Calculated properties

compound, space group, system, method, remark, result, observed
Cu5Al(001) slab, No. 10, 6.3 Å thick film, GGA-PBE, -, electron work function 4.83 eV, -
ordered In0.5Ga0.5Se, No. 164, "two-dimensional (2D) nanosheet, 3-layer-thick film", HSE06@PBE, -, calculated band gap Eg 1.46 eV, -
Pd(111) slab, No. 225, 4.5 Å thick film, WC, -, N(E) within ~0.2 eV of EF 2.350 states/eV per atom, -
BaSrTi2O6, No. 160, "Fe substitutional on Ti (FeTi) (site 1 of 2), 1 out of 6", GGA-PBEsol, -, calculated largest spacing between adjacent energy levels near the Fermi level 0.665 eV; calculated HOMO-LUMO gap 0.000 eV, "BaSrTi2O6 (alloy, Pm-3m): band gap 3.46 eV (film, optical absorption edge)"
ordered InAs0.25P0.75, No. 215, -, GGA-PBE, -, average volume per atom 27.2 Å³/atom, -
tausonite (SrTiO3), -, "neutral Sr vacancy (VSr), 40-atom supercell, elemental reference states", revPBE, doubtful: it includes the strain energy of another functional's geometry, E_f 8.28 eV, -
FeCoNi, -, "(010) film, about 9 Å thick (on the ordered crystal's own axes)", GGA-PBEsol, -, electron work function 4.77 eV, -
bulk Janus 3R-MoSSe, -, -, PBE+D3(BJ), -, average volume per atom 18.3 Å³/atom, -
zinc-blende InSb(110) slab, -, 13.8 Å thick film, LDA, -, CBM depth below vacuum 4.10 eV, "electron affinity 4.59 eV (single crystal, (110) face, photoelectric threshold minus gap)"
Zn2SiGeAs4, No. 82, "neutral Zn vacancy (VZn) (site 1 of 2), 40-atom supercell, elemental reference states", PBE+D3, doubtful: it includes the strain energy of another functional's geometry, E_f 2.00 eV, -
Nb4P4SeS3, No. 5, -, GGA-PBEsol, -, average distance from Se to its 4 nearest neighbors 2.649 Å; average distance from S to its 4 nearest neighbors 2.588 Å, -
InGaAsP, No. 24, -, HSE, doubtful: it includes the strain energy of another functional's geometry, mixing enthalpy with respect to P-4m2 InGaP2 and P-4m2 InGaAs2 3.214 meV per atom, -
WMoTe4, Pm, -, SCAN, -, N(E) within ~0.4 eV of EF 0.277 states/eV per atom, -
Al2O3, -, "(0001)-oriented slab, thickness ≈ 9 Å, Sc substituted for the outermost Al", SCAN, -, CBM depth below vacuum 0.78 eV, -
CoNiSi4, No. 166, "neutral interstitial Co (Co_i), 24-atom supercell, elemental reference states", SCAN, doubtful: it includes the strain energy of another functional's geometry, E_f 0.14 eV, -
MgCdZnTe3, P3m1, "(11-20) surface, 4.5 Å film", GGA-PBE, -, CBM depth below vacuum 3.26 eV, -